Pt2RhRu5 (No. 156), +2.25% uniaxial strain along [11-20] by optB88-vdW → calculated bandgap energy 0.0 eV
TiCsSe2 (No. 15), -1% biaxial strain in the (100) plane by DFT-HSE06 → total magnetic moment per atom 0.2 μ_B/atom
ZrCrN2 (No. 12), spins parallel by DFT-HSE06 → calculated bandgap energy 0.0 eV
Li7Rh (No. 225), +3.38% shear strain between [001] and [110] by optB88-vdW → DOS near EF (about ±0.2 eV) 0.392 states/eV per atom, E_strain 1.392 meV per atom, shear stress τ 0.811 GPa
MgZrIrCo (P42/mmc) by DFT-PBEsol → mean atomic volume 15 Å3/atom
Ti5Ir6Cu (Immm) by DFT-r2SCAN → mean atomic volume 15 Å3/atom
PtCo2FeN (No. 123), +2% biaxial strain in the (001) plane by r²SCAN-L → DOS near EF (about ±0.2 eV) 0.669 states/eV per atom, degree of spin polarisation around EF -65.69 %, maximum site-projected spin moment 2.713 μ_B
Cd6ZnBa (No. 123), +1% biaxial strain in the (110) plane by DFT (LDA) → calculated bandgap energy 0.0 eV
ordered ZnSe0.2Te0.8 (No. 119) by DFT-r2SCAN → me* 0.12 mₑ
KSeO4 (P-1), +1.5% uniaxial strain along [100] by DSH → calculated min. direct gap 9.145 eV
AuNi2Ta2 (No. 127) by DFT-r2SCAN → calculated bandgap energy 0.0 eV
HfTeSe4 (P2/m) by rVV10 → enthalpy of formation -0.6 eV/atom
C20H20S2 (No. 2) by r²SCAN+D3(BJ) (remark: doubtful) → me* 2.33 mₑ
ζ′-SnAu5, -3% biaxial strain in the (0001) plane by DFT-r2SCAN → lattice strain perpendicular to the (0001) planes 4.134 %
C16H4F6N2S2 (P-1) by DD-RSH-CAM → calculated bandgap energy 4.4 eV
MnNa2TeO6 (No. 146), spins ferromagnetic by DFT-r2SCAN → lattice parameter along the a axis 5.108 Å, unit cell dimension c 15.79 Å, density 4.531 g cm⁻³, ⟨dNN⟩ 1.985 Å
In2ZnPdIr2Nb3 (No. 38) by DFT-PBEsol → mean atomic volume 16 Å3/atom
ordered W0.5Mo0.5S0.25Se1.75 (No. 156), +1.5% biaxial strain in the (0001) plane, other dimensions held by rev-vdW-DF2 → me* 0.69 mₑ
C4Te6 (No. 14) by CAM-B3LYP → calculated min. direct gap 3.491 eV
chalcopyrite CuGaTe2 (I-42d), -1.5% uniaxial strain along [100] by TASK → harmonic average of the effective mass of holes over crystal directions 0.214 mₑ; vs experiment: CuGaTe2 (I-42d): hole mass = 0.65 m_e (powder, doped, 300 K, density-of-states mass from measured Seebeck and Hall data)
Fe5Mn2Ti (No. 139), at 10 GPa by DFT (LDA) → total magnetic moment per atom 0.3 μ_B/atom
In4Ga3P6Sb (R3m) by DFT-PBEsol → mean atomic volume 24 Å3/atom
LuBiH2O2S2 (Pm) by MACE-MPA-0 (machine-learned potential) (remark: without LO-TO splitting) → maximum zone-center phonon frequency (no LO-TO splitting) 3669 cm-1
In2LuYO6 (No. 164) by CAM-B3LYP → calculated min. direct gap 6.800 eV